DFT results

## PbP2O6 in P21/c
HSE06 hybrid DFT results
calculated widest gap near the Fermi level: 5.958 eV
calculated gap between filled and empty levels: 5.958 eV

## tetragonal CuAlSnSe₄ (copper aluminum tin selenide) in I4̄, No. 82
DD-RSH-CAM results
calculated widest gap near the Fermi level: 1.964 eV
calculated gap between filled and empty levels: 1.964 eV
experiment: CuAlSnSe4 (tetragonal): band gap 1.9 eV

## triclinic Ba₂LaRuO₆ (barium lanthanum ruthenium oxide) in P1̄, No. 2
HSE06 hybrid DFT results
remark: not the ground state
calculated widest gap near the Fermi level: 2.205 eV
calculated gap between filled and empty levels: 2.205 eV

## InGa3N4 in I-42m, neutral F interstitial, 32-atom cell
BLYP results
calculated widest gap near the Fermi level: 1.238 eV
calculated gap between filled and empty levels: 0.000 eV
experiment: InGa3N4 (alloy, P63mc): band gap 2.55 eV (film, 105 nm, 295 K, optical transmission)

## wollastonite-type CaGeO₃
DD-r2SCANH results
calculated widest gap near the Fermi level: 7.346 eV
calculated gap between filled and empty levels: 7.346 eV

## monoclinic Mg₅MnS₆ (magnesium manganese sulfide) in C2/m, No. 12
HSE06 hybrid DFT results
calculated widest gap near the Fermi level: 3.044 eV
calculated gap between filled and empty levels: 3.044 eV
largest spin moment on one atom: 4.576 μB

## rhombohedral Mg₃WO₆ (magnesium tungsten oxide) in R3̄, No. 148, Ta dopant on a W site (Ta_W) (site 1 of 2), on 1 of 4 sublattice sites
HISS results
calculated widest gap near the Fermi level: 5.159 eV
calculated gap between filled and empty levels: 0.026 eV
net spin moment of the cell: 1 μB
largest spin moment on one atom: 0.110 μB

## monoclinic Al₅InN₅P in Cm, No. 8, neutral N vacancy (V_N) (site 4 of 5), simulation box of 36 atoms
HSE06 hybrid DFT results
calculated widest gap near the Fermi level: 0.887 eV
calculated gap between filled and empty levels: 0.000 eV